K6Ti2O7 (P21/c): theory against experiment

### Volume
| source | value | notes |
|---|---|---|
| r2SCAN+rVV10 | 18.69 Å³/atom | calculated |
| r2SCAN | 19.08 Å³/atom | calculated |
| HSE06 | 19.38 Å³/atom | calculated |
| lab | 19.16 Å³/atom | diffraction |